Simulation summary

We ran GGA-PBE on tetragonal CdInGaSe<sub>4</sub> in I-4, No. 82 (-4.5% biaxial strain in the (110) plane) and found that its volume is 27 Å³/atom. When AlGaO3 in R32 is calculated with r²SCAN, the volume is 9 Å³/atom. We ran EAM (force field) on trigonal FePtPd in P3m1, No. 156 (remark: not the ground state) and found that its volume is 14 Å³/atom. We ran SevenNet-l3i5 (machine-learned potential) on trigonal NiCo<sub>2</sub>Si<sub>6</sub> in P-3m1, No. 164 (at 5 GPa) and found that its volume is 13 Å³/atom. We ran GGA-PBE on tetragonal WNbO<sub>4</sub> in P-42<sub>1</sub>m, No. 113 and found that its volume is 12 Å³/atom. We ran GGA-PBE on InAlPSb in R3m (-1% uniaxial strain along [11-20]) and found that its volume is 28 Å³/atom. When Al2S3 in P61 (at 2 GPa) is calculated with PET-OMat-S (machine-learned potential), the volume is 21 Å³/atom. When orthorhombic MnSeO<sub>4</sub> in Cmcm, No. 63 is calculated with MACE-MPA-0 (machine-learned potential) (remark: not the ground state), the volume is 14 Å³/atom. As measured, MnSeO4 (Pnma) has a volume of 13.39 Å³/atom (diffraction). When hexagonal CdTe is calculated with MACE-MPA-0 (machine-learned potential), the volume is 37 Å³/atom. In the lab, CdTe (F-43m) shows a volume of 34.01 Å³/atom (diffraction). We ran PBE+D3(BJ) on WMo3S7Se in P3m1 and found that its volume is 18 Å³/atom. When Mn3Fe3Sn2 in P-6m2 is calculated with GGA-PBE, the volume is 14 Å³/atom. We ran GGA-PBEsol on LiScZr2 in Pmm2 (at 6 GPa) and found that its volume is 20 Å³/atom. We ran SevenNet-l3i5 (machine-learned potential) on trigonal Hf<sub>8</sub>Al<sub>4</sub>CN<sub>3</sub> in P-3m1, No. 164 and found that its volume is 16 Å³/atom. We ran r²SCAN on monoclinic Sc<sub>5</sub>YN<sub>6</sub> in C2/m, No. 12 and found that its volume is 12 Å³/atom. We ran GGA-PBEsol on orthorhombic WMoIrCu in Pmm2, No. 25 and found that its volume is 14 Å³/atom. We ran PBE+D3 on hexagonal La<sub>2</sub>Si<sub>3</sub>O<sub>9</sub> in P6<sub>3</sub>/m, No. 176 and found that its volume is 15 Å³/atom. We ran PET-MAD-S 1.6 (machine-learned potential) on cubic LiIrIn<sub>2</sub> in Fm-3m, No. 225 and found that its volume is 17 Å³/atom. When it is measured, the volume is 16.88 Å³/atom (diffraction). When ZrTiN2 in P-6m2 (started as P-6m2) is calculated with r²SCAN, the volume is 11 Å³/atom. When trigonal ordered Cd<sub>0.5</sub>Zn<sub>0.5</sub>S in P3m1, No. 156 (+1.2% biaxial strain in the (0001) plane) is calculated with GGA-PBEsol, the volume is 23 Å³/atom. When hexagonal Tl<sub>2</sub>CO<sub>3</sub> in P6<sub>3</sub>/mcm, No. 193 is calculated with rSCAN, the volume is 17 Å³/atom. We ran PET-MAD-S 1.6 (machine-learned potential) on orthorhombic HfSiO<sub>4</sub> in Cmmm, No. 65 and found that its volume is 10 Å³/atom. Experiment gives HfSiO4 (I41/amd) a volume of 10.73 Å³/atom (diffraction). We ran PET-MAD-S 1.6 (machine-learned potential) on rhombohedral Y<sub>3</sub>Pd<sub>4</sub> in R-3, No. 148 and found that its volume is 21 Å³/atom. When monoclinic V<sub>3</sub>Mn<sub>3</sub>Sn<sub>2</sub> in Pm, No. 6 is calculated with MACE-MPA-0 (machine-learned potential), the volume is 15 Å³/atom. When rhombohedral Au<sub>2</sub>O<sub>3</sub>I in R-3m, No. 166 is calculated with WC, the volume is 17 Å³/atom.